L12 PdCu$_{3}$, As-on-Cu substitution (As$_\text{Cu}$), doped with 16.7% arsenic by DFT-PBEsol -> DOS within ~0.4 eV of E$_{F}$ 0.378 states/eV per atom
Mo3 Nb1 S7 Se1 (Cm), neutral Mo monovacancy (V$_\text{Mo}$) (next to 5 S and 1 Se), 24 atoms per supercell, pure elements as reference by BEEF-vdW (remark: doubtful: it includes the strain energy of another functional's geometry) -> E$_{f}$ 5.58 eV
Ca4 F4 S1 Te1 (Cmmm) by WC (remark: doubtful: it includes the strain energy of another functional's geometry) -> E$_{mix}$ (ref. Ca$_{2}$TeF$_{2}$ and Ca$_{2}$SF$_{2}$, both I4/mmm) 22.25 meV atom⁻¹
Cr1 N5 Nb4(100) (I4/m), t$_{film}$ = 10.3 Å by DFT-HSE06 (remark: doubtful: it includes the strain energy of another functional's geometry) -> γ$_{surf}$ 1.83 J/m2
NiAs-type scandium monotelluride (P6$_{3}$/mmc), In-on-Sc substitution (In$_\text{Sc}$), on 1 of 18 sublattice sites by DFT-PBEsol -> DOS within ~0.4 eV of E$_{F}$ 0.753 states/eV per atom
Al2 La1 Y1 (P4/mmm), Ge-on-Al substitution (Ge$_\text{Al}$), on 1 of 16 sublattice sites by HISS -> DOS within ~0.4 eV of E$_{F}$ 0.349 states/eV per atom
MgAc2NiO6 (Fm-3m), S substituting for O, 1 in 24 by revTPSS -> calculated width of the largest electronic gap close to E$_{F}$ 0.585 eV, calculated ε(lowest unoccupied) − ε(highest occupied) 0.585 eV
Ga1 Mg3 (P$\bar{6}$m2), neutral H in an interstitial position (H$_\text{i}$), 48-atom host supercell by DFT-PBEsol -> largest displacement of a host atom 0.053 Å
Cu2 La2 O5 (Pbam), Fe-on-Cu substitution (Fe$_\text{Cu}$), on 1 of 8 sublattice sites by DFT-r2SCAN -> DOS within ~0.4 eV of E$_{F}$ 0.151 states/eV per atom, maximum local spin moment 3.673 μB
In1 La6 Zn1 (I4/mmm) by r2SCAN+SOC -> DOS within ~0.2 eV of E$_{F}$ 1.211 states/eV per atom
skutterudite BaPt$_{4}$Ge$_{12}$, Cu-on-Pt substitution (Cu$_\text{Pt}$), on 1 of 8 sublattice sites by SOGGA (remark: doubtful: it includes the strain energy of another functional's geometry) -> energy of substitution 1.49 eV
tin dichloride (C2/m), atomically thin sheet, thickness of 2 layers by r2SCAN+rVV10 (remark: doubtful: the cells may differ in a second way, such as a distortion that only some of them made, so their differences needn't come from the stated change) -> ionisation energy 6.50 eV [experiment: SnCl2 (Pnma): ionisation energy = 6.6 eV (film, UPS)]
CaO2 (C2/c), (010) surface, 3.5 Å film by DFT-HSE06 -> ionisation energy 6.21 eV
pinchite (Hg$_{5}$O$_{4}$Cl$_{2}$), neutral O interstitial (O$_\text{i}$), 44 atoms per supercell, pure elements as reference by DFT (LDA) (remark: doubtful: it includes the strain energy of another functional's geometry) -> E$_{f}$ 0.85 eV
Y2O3, (001) film, about 13 Å thick, with Lu for the outermost Y by DFT-r2SCAN -> ionisation energy 4.97 eV
S4 Te2 V1 Zr2 (Cm) by r2SCAN+D3(BJ) -> DOS within ~0.2 eV of E$_{F}$ 0.393 states/eV per atom, spin polarization P close to the Fermi level 67.36 %, maximum local spin moment 1.482 μB